GFN1-xTB (tight binding) predicts that W3MoSe8 in Pmm2 has a cell volume per atom of 19.0 Å^3/atom.

PBE predicts that LaScO₃ in I4/mcm, #140 has a cell volume per atom of 13.4 Å^3/atom. Measurements on LaScO3 (Pnma) find a volume of 13.31 Å³/atom (diffraction).

PBEsol gives Hf3TaC4 in Pm-3m a cell volume per atom of 11.8 Å^3/atom.

PBE gives CaPbZr₂O₆ in Pmm2, #25 a cell volume per atom of 14.7 Å^3/atom.

PBE gives In₄AlGa₃N₇P in Pm, #6 (biaxially strained by +3% in the (001) plane) a cell volume per atom of 15.2 Å^3/atom.

PBEsol predicts that Sn2SSe in R-3m has a cell volume per atom of 24.9 Å^3/atom.

PBEsol predicts that MnFePtNi in Pmmm, #47 (biaxially strained by +1.5% in the (010) plane) (remark: not the ground state) has a cell volume per atom of 12.2 Å^3/atom.

rigid-ion Morse (force field) gives Ba2TiSnO6 in P4/mmm (+1% biaxial strain in the (001) plane) a cell volume per atom of 13.6 Å^3/atom.

PET-MAD-S 1.6 (machine-learned potential) gives PdAuSn₆Bi₂ in P2, #3 (biaxially strained by +1.2% in the (100) plane) a cell volume per atom of 26.4 Å^3/atom.

PBE+D3(BJ) gives wurtzite AlN in P6₃mc, #186 (+2.4% strain applied along the [0001] axis) a cell volume per atom of 10.6 Å^3/atom. In the lab, unstrained AlN (P63mc) shows a volume of 10.43 Å³/atom (diffraction).

PBE predicts that PbSnO₃ in C2/m, #12 has a cell volume per atom of 15.1 Å^3/atom. Experimentally, PbSnO3 (Fd-3m) has a volume of 15.39 Å³/atom (diffraction).

WC gives NiCu₂Ag in P4/mmm, #123 a cell volume per atom of 12.5 Å^3/atom.